Simulation summary

BaZrO3 (barium zirconate) [Pnma, No. 62] / r2SCAN meta-GGA / volume: 15.6 Å³/atom [expt.: BaZrO3 (Pm-3m): volume = 14.73 Å³/atom (diffraction)]
LaCaAsTe [P21/m, No. 11] / DFT (PBE) / theoretical bandgap energy: 0.66 eV
Ca2Eu3Br4F6 [I4mm] / r²SCAN+rVV10 / bulk modulus B: 46 GPa
YbHfO3 [Pnma] / HSE06 hybrid DFT / theoretical smallest direct band-gap energy Eg,dir: 2.41 eV / crystal density: 10.24 g/cc / energy relative to the most stable decomposition products: -43 meV/atom